First-principles data

LiLuSn (#216) / r²SCAN / B_0: 43 GPa
cadmium arsenate (#12) / r²SCAN / B_0: 76 GPa
Li2TlBO4 (#121) / r²SCAN / B_0: 107 GPa
KSn2P2 (P63/mmc) / r²SCAN / B_0: 42 GPa
carbon nitride (#121) / PBE / B_0: 371 GPa; vs observed: bulk modulus 383 GPa (single crystal, single-crystal XRD on decompression)
CeRhTl5 (#123) / r²SCAN / B_0: 62 GPa
beta-barium hexafluorozirconate / r²SCAN / B_0: 69 GPa
MgIrPdGa (F-43m) / r²SCAN / B_0: 170 GPa
LaBe2N2 (I4/mcm) / r²SCAN / B_0: 136 GPa
HgB2O3F2 (Cm) / r²SCAN+rVV10 / B_0: 54 GPa
Ba2Ca(BO3)2 (#12) / r²SCAN+rVV10 / B_0: 92 GPa
CsGdPt4Ga2 (P-6m2) / r²SCAN / B_0: 65 GPa